Task: estimate the DFT-r2SCAN result for tetragonal Fr₄HfTe₄ (space group I4̄2m, No. 121).
Answer: volume 53.9 Å³/atom

In the lab, Zr3Fe (Cmcm) shows a volume of 20.09 Å³/atom (diffraction).
Task: estimate the PET-OMat-S (machine-learned potential) result for tetragonal Zr₃Fe (space group P4/mmm, No. 123).
Answer: volume 19.5 Å³/atom

Task: estimate the MACE-MPA-0 (machine-learned potential) result for inverse Heusler Mn₂FeAl (space group F4̄3m, No. 216).
Answer: volume 11.9 Å³/atom

Q: What does DFT-r2SCAN give for monoclinic KNaTl₂O₂ (space group Cm, No. 8)?
A: The volume is 22.0 Å³/atom.

Task: estimate the MACE-MPA-0 (machine-learned potential) result for tetragonal MnAl₃ (space group P4₂/mnm, No. 136).
Answer: volume 16.1 Å³/atom

Q: What does DFT-r2SCAN give for tetragonal Sc₂ZrIn (space group I4̄m2, No. 119)?
A: The volume is 22.8 Å³/atom.

Task: estimate the DFT-PBEsol result for monoclinic W₃Ta₂NbPt₆ (space group C2/m, No. 12).
Answer: volume 15.5 Å³/atom

Q: What does MACE-MPA-0 (machine-learned potential) give for orthorhombic VWGeSi₃ (space group Amm2, No. 38)?
A: The volume is 13.6 Å³/atom.

Q: What does DFT-PBEsol give for ZnNbF6 (space group R-3)?
A: The volume is 13.9 Å³/atom.

Q: What does DFT-r2SCAN give for tetragonal Ag₅Al₄ (space group I4/mmm, No. 139)?
A: The volume is 16.4 Å³/atom.

Q: What does PET-OMAD-S (machine-learned potential) give for cubic PdSnS (space group P2₁3, No. 198)?
A: The volume is 19.0 Å³/atom.

Task: estimate the DFT-r2SCAN result for Ru4CoNi3Al8 (space group I4/mmm).
Answer: volume 12.5 Å³/atom